Simulation summary

Ni in Fm-3m, no spin
functional: r2SCAN+rVV10
volume: 10.3 Å³/atom
measured: Ni (Fm-3m): volume = 10.94 Å³/atom (diffraction)

LiCu2Si in Fm-3m
functional: r2SCAN
net moment: 0.00 μB/atom